Calculations on tetragonal HfTiSe4 [I4_1/amd] with DFT (PBEsol) yield a volume per atom of 25.1 Å^3/atom.
With DFT-LDA, we obtain for tetragonal Ca2LaCP [P4mm] (at 2 GPa) a density of states within about 0.2 eV of the Fermi energy of 0.109 states/eV per atom.
Calculations on orthorhombic CoPd3Ni2 [Amm2] (+3% biaxial strain in the (001) plane) with EAM (force field) yield a strain-induced change in total energy of 15.47 meV atom⁻¹ and a mean in-plane normal stress in the tension-positive convention of 6.082 GPa.
With Stillinger-Weber (force field), we obtain for tetragonal Zn2SeS [P-4m2] (+1% biaxial strain in the (001) plane) a lowest Γ-point phonon frequency excluding acoustic modes (imaginary reported as negative) of 138.6 cm-1.
Experiment gives CoPt (P4/mmm) a volume of 13.34 Å³/atom (diffraction). With DFT (PBE), we obtain for L11 CoPt [R-3m] (spins ferromagnetic) a volume per atom of 13.6 Å^3/atom.
Calculations on monoclinic Ga8PAs7 [Cm] with PBE+D3(BJ) (remark: doubtful: the gap is so narrow that the bands may be inverted) yield a hole effective mass mh* harmonically averaged over directions of 0.050 m_0.
With DFT (PBE), we obtain for orthorhombic Cr2PI [Pmn2_1] (+2% uniaxial strain along [001]) a volume per atom of 20.1 Å^3/atom.
Calculations on a 2D sheet of InSbTe3 (+1% uniaxial strain along a shortest lattice vector) with DFT (PBEsol) (remark: doubtful) yield a valence band maximum below the vacuum level of 4.82 eV.
In experiments on SiC (P63mc), the formation enthalpy is -66.6 kJ/mol (4H). With DFT (PBEsol), we obtain for 4H-silicon carbide [P6_3mc] (started as P63mc (form 1)) a formation energy from the elements of -0.27 eV per atom.
With rev-vdW-DF2, we obtain for hexagonal TaMoSe2Te2 [P-6m2] (-2.4% uniaxial strain along [1-100]) a volume per atom of 23.3 Å^3/atom.
Calculations on cubic Au3La [Fm-3m] with PET-MAD-S 1.6 (machine-learned potential) yield a lowest Γ-point phonon frequency excluding acoustic modes (imaginary reported as negative) of 63.94 cm-1.
With DFT (PBEsol), we obtain for a sheet of MoWS4 (+6% biaxial strain in its plane) (remark: without LO-TO splitting) an ω_max(Γ) of 426 cm-1.
As measured, Ga3AlN4 (alloy, P63mc) has a band gap of 3.95 eV (film, 106 nm, 300 K, spectroscopic ellipsometry). With PBE+D3, we obtain for monoclinic Ga3AlN4 [Pm] (-2% biaxial strain in the (001) plane) a calculated Eg (direct) of 2.476 eV.
With DFT (PBEsol), we obtain for rhombohedral Sn2SeS3 [R-3m] a stiffness matrix element C33 of 86.44 GPa, a stiffness matrix element C44 of 24.26 GPa, a Hill-averaged Poisson ratio of 0.235, a polycrystalline longitudinal elastic wave velocity vl of 3.937 km s⁻¹, a polycrystalline transverse sound velocity of 2.317 km s⁻¹ and a Debye temperature derived from elastic moduli of 265.2 K.
With PBE+D3(BJ), we obtain for trigonal TiVS4 [P-3m1] (-2.4% biaxial strain in the (0001) plane, other dimensions held) a mean nearest-neighbour distance of 2.355 Å, a minimum first-shell coordination distance d_min of Ti of 2.372 Å and a maximum distance from Ti to its first-shell neighbors of 2.372 Å.
With PET-MAD-S 1.6 (machine-learned potential), we obtain for WC-type niobium mononitride (remark: without LO-TO splitting) an ω_max(Γ) of 510 cm-1.